First-principles data

According to PET-OMAD-S (machine-learned potential), Cu₃AuBr₄ (space group I4/mmm, tetragonal) (remark: without LO-TO splitting) has a maximum zone-center phonon frequency (no LO-TO splitting) of 181 cm^-1.

According to PET-OMat-S (machine-learned potential), wurtzite BAs (space group P63mc) (remark: without LO-TO splitting) has a maximum zone-center phonon frequency (no LO-TO splitting) of 691 cm^-1. Experimentally, BAs (zinc blende, F-43m) has a highest zone-centre phonon of 697.7 cm⁻¹ (single crystal, Raman spectroscopy).

At the DFT (r2SCAN) level, CuAl (space group P-6m2, hexagonal) (remark: without LO-TO splitting) shows a maximum zone-center phonon frequency (no LO-TO splitting) of 320 cm^-1.

At the MACE-MPA-0 (machine-learned potential) level, BaSrNb2O6 (space group R-3m) (on the lattice of BaSrTi2O6) (remark: without LO-TO splitting) shows a maximum zone-center phonon frequency (no LO-TO splitting) of 796 cm^-1.

According to DFT (r2SCAN), TaNbC2 (space group P-6m2) (remark: without LO-TO splitting) has a maximum zone-center phonon frequency (no LO-TO splitting) of 681 cm^-1.

At the PET-OMat-S (machine-learned potential) level, Hf₄VN₅ (space group R-3m, rhombohedral) (remark: without LO-TO splitting) shows a maximum zone-center phonon frequency (no LO-TO splitting) of 545 cm^-1.

According to AM05, rutile TiO₂ (+1% biaxial strain parallel to (001), zero out-of-plane strain) (remark: without LO-TO splitting) has a maximum zone-center phonon frequency (no LO-TO splitting) of 764 cm^-1. As measured, unstrained TiO2 (rutile, P42/mnm) has a highest zone-centre phonon of 826 cm⁻¹ (Raman-active B2g mode).

According to PET-OMat-S (machine-learned potential), Al₃InN₄ (space group Pm-3m, cubic) (uniaxial strain ∥ [110]: -2%) (remark: without LO-TO splitting) has a maximum zone-center phonon frequency (no LO-TO splitting) of 772 cm^-1.

At the DFT (LDA) level, C (space group R-3m, rhombohedral) (remark: without LO-TO splitting) shows a maximum zone-center phonon frequency (no LO-TO splitting) of 1612 cm^-1. Experiment gives C (diamond, Fd-3m) a highest zone-centre phonon of 1332 cm⁻¹ (single crystal, T2g, Raman).

At the DFT-PBEsol level, CdZn3S2Se2 (space group R3m) (+1.2% biaxial strain in the (11-20) plane) (remark: without LO-TO splitting) shows a maximum zone-center phonon frequency (no LO-TO splitting) of 323 cm^-1.

According to PET-OMat-S (machine-learned potential), a 2D sheet of WSSe (remark: without LO-TO splitting) has a maximum zone-center phonon frequency (no LO-TO splitting) of 395 cm^-1.

According to DFT-PBEsol, alpha-GeTe (space group R3m, rhombohedral) (under biaxial strain of +1.5% in the (0001) plane) (remark: without LO-TO splitting) has a maximum zone-center phonon frequency (no LO-TO splitting) of 116 cm^-1. In the lab, unstrained GeTe (R3m) shows a highest zone-centre phonon of 123 cm⁻¹ (Raman).